Calculations on Al2Mg2S3Te2 in P-3m1, no. 164 with a hybrid's calculation of manganese's light (HSE06 ΔSCF on r2SCAN+U's structure, scaled to measurement) yield an Eem(Mn²⁺) of 1.84 eV.
With hybrid DFT (HSE06), we obtain for Cd2Cl2P in P21/c, no. 14 a calculated smallest direct gap of 2.44 eV.
Calculations on Fe7Ti3O15 in Cc with DFT (r2SCAN) yield a modulus of rigidity (G) of 78 GPa and a modulus of elasticity of 206 GPa.
Calculations on CrSe5Ta in P21/m, no. 11 with r2SCAN+rVV10 yield a sliding energy barrier of 5.30 meV/Å^2 and a sliding barrier ΔE_slide (larger value if there are two inequivalent gaps) of 5.30 meV/Å^2.
Calculations on AlGeSe in R-3m, no. 166 with hybrid DFT (HSE06) yield a calculated smallest direct gap of 1.41 eV and a calculated fundamental gap including spin–orbit effects of 1.30 eV.
With DFT (r2SCAN), we obtain for AlRu4Sc3 in Im-3m, no. 229 a calculated band gap Eg of 0.00 eV.
With DFT (PBEsol), we obtain for Al16Hf6Rh7 in Fm-3m, no. 225 a K0 of 155 GPa.
With DFT (r2SCAN), we obtain for Sr2CaWO6 in P21/c a depth of the in-gap state of the self-trapped hole of 2.21 eV and a STH binding energy of 0.882 eV.
With PET-MAD, we obtain for the (0001) surface of Co8GaHf3 in R-3m, no. 166 an adsorption energy of intact H2O from a machine-learned potential, with geometries optimized by the same potential of -1.25 eV.
With DFT (r2SCAN), we obtain for the (10-11) surface of CaLi2Pt3 in P6/mmm, no. 191 a work function Φ of 3.29 eV.
Calculations on Ti4NbN4 in I4/m with DFT (r2SCAN) yield a volume per atom of 10.7 Å³ per atom.
With DFT (r2SCAN), we obtain for Mg2ZnO3 in P-3m1 a frequency of the lowest-lying optic mode at the zone centre of 142 1/cm and a highest zone-centre vibrational wavenumber excluding the longitudinal-optical (LO) shift of 635 1/cm.
With r2SCAN+rVV10, we obtain for GeLi2Pd in F-43m, no. 216 a modulus of rigidity (G) of 39 GPa and a modulus of elasticity of 103 GPa.
Calculations on the (010) surface of Ga3Ru2Sm3 in Cmcm, no. 63 with DFT (r2SCAN) (remark: on (010), C next to Sm, H to Ru and Sm) yield a ΔE‡_diss(CH4*, r²SCAN) of 0.59 eV, an Ea(CH4(g) dissociative adsorption, r2SCAN) of 0.392 eV, a DFT-r2SCAN energy of side-by-side CH4 dissociation products of -0.47 eV and an ETS(CH4 dissociation, r²SCAN) of 0.39 eV.
With DFT (r2SCAN), we obtain for 6H-perovskite Ba3Ir2NiO9 an enthalpy of formation of -1.89 eV atom⁻¹.
Calculations on Bi2SnTe4 in R-3m, no. 166 with the study of doping limits (r2SCAN+rVV10, against HSE06's band edges) yield an n-type dopability limit below the conduction-band minimum (CBM) of 0.31 eV and an E_pin(p-type) − E_VBM of 0.07 eV.
Calculations on the (011) surface of PdPtGe2 in P21/m with DFT (r2SCAN) yield a H adsorption energy (r2SCAN) of -0.258 eV, a r²SCAN adsorption energy of CO of -0.75 eV and a ΔE(H*) − ΔE(CO*) computed with r2SCAN of 0.49 eV.
With the study of a defect in DD-RSH-CAM (with r2SCAN's lattice and size correction), we obtain for the O self-interstitial (O_i) in ilmenite-type LiNbO3 in R-3, no. 148 a donor ionisation energy EC − ED calculated with DD-RSH-CAM of 4.44 eV, a defect acceptor level above the VBM (DD-RSH-CAM) of 4.06 eV and a DD-RSH-CAM energy separation between the deepest defect level and the nearer of the VBM and CBM of 3.02 eV.
With DFT (r2SCAN), we obtain for CdS3Zn2 in Cc, no. 9 a density ρ of 4.40 g cm⁻³, a formation energy with respect to competing phases of 10 meV atom⁻¹ and a crystal binding energy relative to isolated atoms of 3.06 eV atom⁻¹.
Calculations on As3KSn3 in Pnma, no. 62 (start: r²SCAN) with G0W0 from r2SCAN yield a smallest direct energy gap from single-shot GW with r²SCAN orbitals and eigenvalues of 1.21 eV and a ΔEg (direct minus fundamental, G0W0 from r²SCAN) of 0.23 eV.
Calculations on the (001) surface of FeGe3Pr in I4mm, no. 107 with DFT (r2SCAN) yield a surface energy per unit area of 1.06 J/m2.
With RPBE, we obtain for the (011) surface of Pd2Te in Pnma, no. 62 (slab: large) a ΔE_O (RPBE) of 2.19 eV.
With r2SCAN+rVV10, we obtain for the (110) surface of β-NaFeO2-type CdGeN2 a surface energy per unit area of 1.76 J/m2.
Calculations on a neutral Mn-site vacancy (V_Mn) in MnPt5Sn in P4/mmm, no. 123 (Mn-rich) with DFT (r2SCAN) yield a formation energy E_f of 3.04 eV.